Calculated properties

ilmenite-type LiNbO3 (R-3) / HSE06@PBE / calculated direct band gap 5.926 eV; vs observed: LiNbO3 (R3c): smallest direct gap 3.8 eV (single crystal, optical absorption)
Ge3C (P21/m, no. 11) / PET-OMAD-S (machine-learned potential) / lowest optical phonon frequency at Γ (imaginary shown as negative) -582.1 cm-1
KSnSb (P63mc) / PET-OMAD-S (machine-learned potential) / volume 36 Å³/atom; vs observed: volume 35.89 Å³/atom (diffraction)
ordered ThPSe0.5S0.5 (P21/m, no. 11), at 3 GPa / DFT (r2SCAN) / volume 22 Å³/atom
orthorhombic lanthanum dititanate (Cmc21, no. 36), [010]–[100] shear strain: +3.6% / DFT (PBEsol) / me* 1.44 m0
AlWRu (I4mm), at 16 GPa / DFT (PBE) / density 12.66 g/cm^3 / average nearest-neighbor distance ⟨dNN⟩ 2.566 Å / average Ru-site bond length (12 nearest neighbors) 2.690 Å
AgBiO2 (P4mm), at 6 GPa / hybrid DFT (HSE06) / calculated band-gap energy 0.7 eV
ordered Hg0.5Cd0.5Se (P3m1, no. 156), [1-100]–[0001] shear strain: +1.5% / PET-OMAD-S+D3(BJ) (machine-learned potential) (remark: without LO-TO splitting) / top zone-centre optical mode 192 cm-1